{"compound": "CsZnAsTe3", "space_group": "P2_1/m, no. 11", "method": "r²SCAN+rVV10", "computed smallest direct band-gap energy E_g,dir [eV]": 1.40, "computed E_gap with SO coupling [eV]": 1.19}
{"compound": "Na2CaCoO4", "space_group": "I-4, no. 82", "method": "DFT-HSE06", "computed smallest direct band-gap energy E_g,dir [eV]": 2.87}
{"compound": "Tl3UF8", "space_group": "I4/mmm, no. 139", "method": "DFT-HSE06", "computed smallest direct band-gap energy E_g,dir [eV]": 2.98}
{"compound": "NaVTcS3", "space_group": "P-1, no. 2", "method": "DFT-HSE06", "computed smallest direct band-gap energy E_g,dir [eV]": 0.94}
{"compound": "langasite-type La3Ga5ZrO14", "method": "DFT-HSE06", "computed smallest direct band-gap energy E_g,dir [eV]": 5.64, "computed E_gap with SO coupling [eV]": 5.58}
{"compound": "NaCuI2Br6", "space_group": "P-1", "method": "r²SCAN+rVV10", "computed smallest direct band-gap energy E_g,dir [eV]": 0.15, "computed E_gap with SO coupling [eV]": 0.00}
{"compound": "Cs3Br3F", "space_group": "C2/m, no. 12", "method": "DFT-HSE06", "computed smallest direct band-gap energy E_g,dir [eV]": 2.39, "computed E_gap with SO coupling [eV]": 2.29}
{"compound": "sodium trichloride (NaCl3)", "space_group": "Pnma, no. 62", "method": "GW (G0W0@r²SCAN)", "computed smallest direct band-gap energy E_g,dir [eV]": 5.30, "quasiparticle weight at the valence band maximum": 0.76, "Z_CBM": 0.77}
{"compound": "RbTl2PuI6", "space_group": "R3, no. 146", "method": "DFT-HSE06", "computed smallest direct band-gap energy E_g,dir [eV]": 2.56}
{"compound": "potassium hexafluoronickelate(IV) (K2NiF6)", "space_group": "Fm-3m, no. 225", "method": "DFT-HSE06", "computed smallest direct band-gap energy E_g,dir [eV]": 4.61, "computed E_gap with SO coupling [eV]": 4.54}
{"compound": "BaCe2Si2S8", "space_group": "Cc, no. 9", "method": "DFT-HSE06", "computed smallest direct band-gap energy E_g,dir [eV]": 3.80}
{"compound": "CsS2", "space_group": "I-42d", "method": "r²SCAN+rVV10", "computed smallest direct band-gap energy E_g,dir [eV]": 2.01}
{"compound": "LiPbVO5", "space_group": "C2/c, no. 15", "method": "DFT-HSE06", "computed smallest direct band-gap energy E_g,dir [eV]": 3.03, "computed E_gap with SO coupling [eV]": 2.90, "computed E_g^dir (with SOC) [eV]": 3.03}
{"compound": "C6H6CuN2O4", "space_group": "C2/c", "method": "DFT-HSE06", "computed smallest direct band-gap energy E_g,dir [eV]": 3.77}
{"compound": "Li2NdGdF8", "space_group": "I-4, no. 82", "method": "DFT-HSE06", "remark": "4f levels left out", "computed smallest direct band-gap energy E_g,dir [eV]": 9.96}
{"compound": "K6Po2O", "space_group": "P-3m1, no. 164", "method": "DFT-HSE06", "computed smallest direct band-gap energy E_g,dir [eV]": 2.10, "computed E_gap with SO coupling [eV]": 1.56, "computed E_g^dir (with SOC) [eV]": 1.56}
{"compound": "Zn2Mn3O8", "space_group": "P6_3mc, no. 186", "method": "DFT-HSE06", "computed smallest direct band-gap energy E_g,dir [eV]": 3.04}
{"compound": "alpha-cristobalite BeF2", "space_group": "P41212", "method": "DFT-HSE06", "computed smallest direct band-gap energy E_g,dir [eV]": 10.67, "computed E_gap with SO coupling [eV]": 10.67}
{"compound": "K4PaO5", "space_group": "P-1", "method": "DFT-HSE06", "computed smallest direct band-gap energy E_g,dir [eV]": 1.08, "computed E_gap with SO coupling [eV]": 1.03}
{"compound": "KHC4O4Cl2", "space_group": "P1, no. 1", "method": "DFT-r2SCAN", "computed smallest direct band-gap energy E_g,dir [eV]": 3.48}
{"compound": "Zn7Sb2O12", "space_group": "C2/c, no. 15", "method": "DFT-r2SCAN", "computed smallest direct band-gap energy E_g,dir [eV]": 1.36, "computed E_gap with SO coupling [eV]": 1.37}
{"compound": "CdZn2Cl6", "space_group": "C2/c, no. 15", "method": "DFT-HSE06", "computed smallest direct band-gap energy E_g,dir [eV]": 5.19, "computed E_gap with SO coupling [eV]": 5.12}
{"compound": "C14H14O4", "space_group": "P2_1, no. 4", "method": "r²SCAN+rVV10", "computed smallest direct band-gap energy E_g,dir [eV]": 3.75}
{"compound": "SnSeS", "space_group": "P6_3mc, no. 186", "experiment": "SnSeS (alloy, P-3m1): band gap 1.59 eV (nanostructure, diffuse reflectance)", "method": "DFT-HSE06", "computed smallest direct band-gap energy E_g,dir [eV]": 1.79, "computed E_gap with SO coupling [eV]": 1.32, "computed E_g^dir (with SOC) [eV]": 1.76}